Calculated properties

At the DFT (PBE) level, cubic titanium trialuminide shows an atomic volume of 16 Å³/atom. Experiment gives Pb (Fm-3m) a volume of 30.32 Å³/atom (diffraction). At the DFT (PBE) level, face-centered cubic elemental lead shows an atomic volume of 32 Å³/atom. As measured, PbS (Fm-3m) at ambient pressure has a highest zone-centre phonon of 65.04 cm⁻¹ (300 K, zone-centre TO phonon). According to DFT (PBEsol), galena (lead monosulfide) (Fm-3m, cubic) (under an applied pressure of 4.5 GPa) (remark: without LO-TO splitting) has a highest-frequency Γ mode without LO–TO splitting of 113 cm-1. According to SevenNet-l3i5 (machine-learned potential), trigonal HfZrCAs (P3m1, trigonal) (remark: doubtful: it relaxed to a cell whose proportions differ from the given one's by over 8%) has a Voigt–Reuss–Hill shear modulus of 55.91 GPa, an E_VRH of 151.2 GPa, an elastic stiffness constant C11 of 249.9 GPa, an elastic stiffness constant C12 of 125.5 GPa, an elastic stiffness constant C13 of 136.6 GPa and an elastic stiffness constant C33 of 236.8 GPa. In the lab, unstrained HfH2 (I4/mmm) shows a volume of 8.79 Å³/atom (diffraction). At the RPBE level, ε-hafnium(II) hydride (+0.8% (001) biaxial strain) shows an atomic volume of 9 Å³/atom. At the PBE+D3(BJ) level, tetragonal AlBAs2 (P-4m2, tetragonal) (+0.5% strain applied along the [100] axis) shows an energy relative to the unstrained structure of 0.228 meV atom⁻¹ and a uniaxial tensile stress (negative in compression) of 0.818 GPa. According to PET-OMAD-S (machine-learned potential), trigonal calcium digermanide (P-3m1, trigonal) has an atomic volume of 22 Å³/atom. Experimentally, SnO2 (P42/mnm) has a bulk modulus of 218 GPa (rutile, K' assumed 7). At the DFT (PBEsol) level, rutile SnO2 (P42/mnm) (started as Pnnm) shows a K0 of 191 GPa. According to DFT-LDA, NiS (P63/mmc) (on the lattice of NiSe) has a net magnetic moment μ of 0.0 μB per atom. According to DFT (PBEsol), tetragonal Ru2GeSi (P4/mmm, tetragonal) (remark: doubtful) has a density of states within about 0.2 eV of the Fermi energy of 0.143 states/eV per atom. According to LAK, rhombohedral BeHgS2 (R3m, rhombohedral) (+1.2% strain applied along the [0001] axis) has a reciprocal of the direction-averaged inverse hole effective mass of 0.450 m_e, an energy relative to the unstrained structure of 1.245 meV atom⁻¹ and a uniaxial tensile stress (negative in compression) of 1.660 GPa. Experiment gives Cu2O (Pn-3m) an electron mass of 0.99 m_e (cuprite, polaron mass, before polaron correction). At the DFT (PBEsol) level, cuprite red copper oxide shows an average electron effective mass of 0.95 m_e.